Calculated properties

| formula | symmetry | system | measured | theory | volume [Å³/atom] |
|---|---|---|---|---|---|
| gamma-nickel | - | - | volume = 10.94 Å³/atom (diffraction) | r2SCAN meta-GGA | 10.6 |
| strontium titanium oxide | #99 | - | SrTiO3 (Pm-3m): volume = 11.91 Å³/atom (diffraction) | SevenNet-l3i5 (machine-learned potential) | 12.4 |
| ordered Ba0.5Sr0.5ZrO3 | #123 | (001) plane strained biaxially by -1% | - | rigid-ion Morse (force field) | 14.3 |
| Co2PtNiSi4 | Pm | - | - | DFT (PBE) | 12.8 |
| CaPbSn2O6 | Pmm2 | - | - | DFT (PBEsol) | 13.5 |
| NbSi2C2Sn | Imm2 | at 3 GPa | - | PET-OMat-S (machine-learned potential) | 14.7 |
| LaPt2B | #180 | (0001) plane strained biaxially by +3% | unstrained LaPt2B (P6222): volume = 17.38 Å³/atom (diffraction) | DFT (PBE) | 18.2 |
| ordered Hg0.5Zn0.5S0.5Te0.5 | #156 | at p = 3 GPa | - | Stillinger-Weber (force field) | 25.1 |
| Ti4CdSnC2 | P-6m2 | +1.2% biaxial strain in the (0001) plane | - | PET-OMAD-S (machine-learned potential) | 14.8 |
| HfNbO4 | #119 | - | - | MACE-MPA-0 (machine-learned potential) | 13.8 |
| zinc-blende indium(III) nitride | - | - | InN (P63mc): volume = 15.39 Å³/atom (diffraction) | PBEsol+D3(BJ) | 15.1 |
| Sr2NbTiO6 | #123 | - | - | DFT-LDA | 12.0 |
| ordered Ge0.5Si0.5O2 | #173 | (0001) plane strained biaxially by -3% | - | DFT (PBE) | 16.2 |
| wurtzite aluminium nitride | - | (10-10) plane strained biaxially by +1% | unstrained AlN (P63mc): volume = 10.43 Å³/atom (diffraction) | DFT (PBE) | 10.8 |
| SnPbSiO6 | #3 | - | - | DFT-LDA | 19.1 |
| ordered Ba0.5Sr0.5TiO3 | #107 | (100) plane strained biaxially by -2% | - | DFT (PBEsol) | 12.0 |
| β-HgS | F-43m | - | volume = 25.05 Å³/atom (diffraction) | MACE-MPA-0 (machine-learned potential) | 27.1 |
| NiAgSn2Al2 | #187 | - | - | PET-OMat-S (machine-learned potential) | 19.8 |
| Li2Cu | #160 | - | - | PW91 | 14.4 |
| yttrium hexaboride | #221 | - | - | r2SCAN meta-GGA | 9.8 |
| ordered Sn0.25Ge0.75 | #160 | (0001) plane strained biaxially by -1% | - | SevenNet-0 (machine-learned potential) | 26.6 |
| CsPt2Se3 | R-3m | at 4 GPa | - | PET-MAD-S 1.6 (machine-learned potential) | 25.5 |
| KEuAu2Al2 | #8 | - | - | DFT (PBE) | 24.3 |
| C3Si5 | #8 | - | - | PET-MAD-S 1.6 (machine-learned potential) | 12.3 |
| cubic rhenium(VI) oxide | #221 | - | volume = 13.02 Å³/atom (diffraction) | optB88-vdW | 13.3 |
| La4Ga2N5 | #12 | - | - | DFT (PBEsol) | 17.2 |
| Hf2NbN3 | #164 | uniaxially strained by +3% along [0001] | - | DFT (PBE) | 11.5 |
| La2PtAlSi2 | #44 | - | - | DFT (PBE) | 22.8 |
| β-quartz silicon dioxide | - | uniaxially strained by -1% along [0001] | unstrained SiO2 (P6222): volume = 13.23 Å³/atom (diffraction) | r2SCAN meta-GGA | 13.6 |
| Hf2CSi | #26 | - | - | r2SCAN meta-GGA | 14.1 |
| Nd12Mn6Ga | #204 | - | - | DFT (PBE) | 26.5 |
| ThCo2Ge2 | P4/nmm | - | - | SevenNet-0 (machine-learned potential) | 16.7 |